Calculated properties

- Ni2WSi2 in I4/mmm, lattice fixed to that of NbNi2Si2: PBEsol+DMFT largest lasting moment of a d shell in the paramagnet 0.000 μB, largest instantaneous moment of a d shell 0.937 μB, mass enhancement of the quasiparticles 1.055
- fergusonite NbYO4: TASK calculated band gap 4.67 eV [measured: optical gap 4.3 eV (luminescence excitation spectrum)]
- BaRhTeO6 in P312: MACE-MPA-0 (machine-learned potential) (remark: without LO-TO splitting) highest zone-center phonon 602 cm-1
- CdPb5SeTe5 in P3m1: DFT-HSE06 calculated smallest direct gap 1.243 eV, hole mass (harmonic mean over directions) 0.233 m_e
- AlGa4BAs6 in P3m1: GFN1-xTB (tight binding) elastic constant C44 27.78 GPa, Poisson's ratio (Hill average) 0.300, Vickers hardness (empirical estimate) 4.711 GPa, longitudinal speed of sound in a polycrystal 4.739 km/s, transverse speed of sound in a polycrystal 2.531 km/s, elastic Debye temperature 301.4 K
- ordered GaSe0.75S0.25 in P6_3mc, ε_[1-100] = -1.2%, uniaxial: rev-vdW-DF2 hole mass (harmonic mean over directions) 0.259 m_e, energy relative to the unstrained cell 1.038 meV/atom, uniaxial stress, positive in tension -1.062 GPa
- GaNaAsH in P6_3mc, lattice fixed to that of NaGaPH: DSH calculated smallest direct gap 3.148 eV, median energy of the optical transitions 5.739 eV
- IrSeBr in Pmmn: r2SCAN+rVV10 volume 23.4 Å³/atom
- Ge2Bi2Te5 in Cm, +1.6% biaxial strain in the (100) plane: DFT-PBEsol energy relative to the unstrained cell 4.497 meV/atom, mean in-plane stress, positive in tension 1.438 GPa
- H8As2ClF in F-43m: WC lowest optical phonon at the zone centre (negative if imaginary) -135.1 cm⁻¹
- Pt2S2SeTe in P2_1/m: rMS-RPBEl (remark: doubtful: it includes the strain energy of another functional's geometry) formation energy -0.27 eV/atom
- Al2GaSb2As in I4mm: DFT (LDA) (remark: doubtful: it includes the strain energy of another functional's geometry) formation energy -0.02 eV/atom
- PbCo4U in F-43m: PET-OMat-S (machine-learned potential) bulk modulus 142 GPa
- Sn3CuAgNi7 in Imm2: DFT-r2SCAN density of states within about 0.4 eV of the Fermi level 0.654 states/eV per atom
- TiSc2O in P6_3/mmc: WC density of states within about 0.2 eV of the Fermi level 0.892 states/eV per atom
- AlIn3N2P2 in Cm: r2SCAN-L calculated band gap 0.00 eV
- ZnGaAsS in R3m, +0.8% biaxial strain in the (0001) plane: DFT-HSE06 lattice constant a 3.973 Å, lattice constant c 19.17 Å, density 4.603 g/cm³, mean distance to the nearest neighbour 2.389 Å, shortest distance from As to its first shell of neighbours 2.429 Å, longest distance from As to its first shell of neighbours 2.450 Å
- Ir7Sn in Fm-3m: PET-OMat-S (machine-learned potential) formation energy 0.02 eV/atom
- TaLiO2 in P3m1, P3m1-type order, 25% pairs of dissimilar atoms: DFT-r2SCAN volume 9.6 Å³/atom
- Br in C2/m: r2SCAN+D3(BJ) volume 33.8 Å³/atom [measured: Br (Cmce): volume 31.89 Å³/atom (5 K, diffraction)]
- Ni12LaB6 in R-3m: DFT-HSE06 volume 10.1 Å³/atom [measured: Ni12LaB6 (Cmc21): volume 10.37 Å³/atom (diffraction)]
- Mg2CoSn in P63/mmc, +1% biaxial strain in the (0001) plane: TPSS density of states within about 0.2 eV of the Fermi level 0.607 states/eV per atom
- Rh2BaSb2 in I4/mmm: r2SCAN+rVV10 (remark: doubtful: it includes the strain energy of another functional's geometry) formation energy -0.77 eV/atom
- Co5Ti3 in Cmmm, ε_[001] = -0.5%, uniaxial: DFT-r2SCAN magnetic moment 0.23 μB/atom
- SnLi8GeO8 in Amm2: MACE-MPA-0 (machine-learned potential) formation energy -2.04 eV/atom
- W2TaZrC4 in C2/m: AM05 density of states within about 0.2 eV of the Fermi level 0.241 states/eV per atom
- V5TiC4 in P4/m: SevenNet-l3i5 (machine-learned potential) volume 9.7 Å³/atom
- L12 Fe3Pt in Pm-3m, +4.5% uniaxial strain along [110]: optB88-vdW (remark: doubtful: the cells may differ in a second way, such as a distortion that only some of them made, so their differences needn't come from the stated change) density of states within about 0.2 eV of the Fermi level 1.014 states/eV per atom
- PtPd4Se in C2/m, lattice fixed to that of Pd4PtTe: DFT-PBEsol calculated band gap 0.00 eV
- InScS3 in Cmc2_1: PET-OMAD-S+D3(BJ) (machine-learned potential) volume 21.7 Å³/atom
- Co3AgAu2Sb6 in R-3: PET-OMat-S (machine-learned potential) elastic constant C44 30.28 GPa, Poisson's ratio (Hill average) 0.341, longitudinal speed of sound in a polycrystal 3.753 km/s, transverse speed of sound in a polycrystal 1.845 km/s, elastic Debye temperature 226.0 K
- ScB2N3 in P6_3/m: DFT (LDA) calculated band gap 1.24 eV